## Al₈Ge (space group I4/mmm, No. 139)
PET-MAD-S 1.6 (machine-learned potential) results
remark: without LO-TO splitting
top optical phonon: 285 cm-1

## ordered AlP₀.₂As₀.₄Sb₀.₄ (space group Imm2, No. 44)
DFT (r2SCAN) results
remark: without LO-TO splitting
top optical phonon: 409 cm-1

## NaAgF₆ (space group R3̄m, No. 166), at 1.5 GPa
hybrid DFT (HSE06) results
remark: without LO-TO splitting
top optical phonon: 654 cm-1

## β-cristobalite aluminum phosphate (space group F4̄3m, No. 216)
DFT (PBEsol) results
remark: without LO-TO splitting
top optical phonon: 1172 cm-1

## Si2Ge3C (space group Imm2)
DFT (r2SCAN) results
remark: without LO-TO splitting
top optical phonon: 651 cm-1

## Mg₂CuAlSe₄ (space group I4̄2m, No. 121)
AM05 results
remark: without LO-TO splitting
top optical phonon: 341 cm-1

## Zn2STe (space group P3m1), +2% uniaxial strain along [11-20]
MACE-MPA-0 (machine-learned potential) results
remark: without LO-TO splitting
top optical phonon: 285 cm-1

## GdGa₃O₆ (space group R3, No. 146), uniaxial strain ε = -1.2% along [0001]
DFT (r2SCAN) results
remark: without LO-TO splitting
top optical phonon: 701 cm-1

## ordered In₀.₅Ga₀.₁₂₅Al₀.₃₇₅P (space group P4̄m2, No. 115)
DFT (PBEsol) results
remark: without LO-TO splitting
top optical phonon: 436 cm-1

## MgY₂O₄ (space group Cmcm, No. 63)
DFT (r2SCAN) results
remark: without LO-TO splitting
top optical phonon: 590 cm-1

## ScNb2Mn3 (space group P4/mmm)
hybrid DFT (HSE06) results
remark: doubtful: the run may have ended in a false, metastable or unconverged electronic or spin state; without LO-TO splitting
top optical phonon: 295 cm-1

## tetragonal strontium titanate (space group I4/mcm, No. 140)
DFT (r2SCAN) results
remark: without LO-TO splitting
top optical phonon: 835 cm-1
expt.: SrTiO3 (cubic perovskite, Pm-3m): highest zone-centre phonon = 546.1 cm⁻¹ (single crystal, 300 K, FTIR reflectivity)

## Ba₂Ag₂SeTeF₂ (space group P4mm, No. 99)
DFT (PBEsol) results
remark: without LO-TO splitting
top optical phonon: 251 cm-1

## Ag₃Al₅ (space group P2/m, No. 10)
EAM (force field) results
remark: doubtful: it relaxed to a cell whose proportions differ from the given one's by over 8%; without LO-TO splitting
top optical phonon: 274 cm-1

## MgY₄Zn₂Al (space group R3̄m, No. 166)
PET-OMAD-S (machine-learned potential) results
remark: without LO-TO splitting
top optical phonon: 257 cm-1

## TaAgAl (space group I4mm, No. 107)
DFT (PBEsol) results
remark: without LO-TO splitting
top optical phonon: 300 cm-1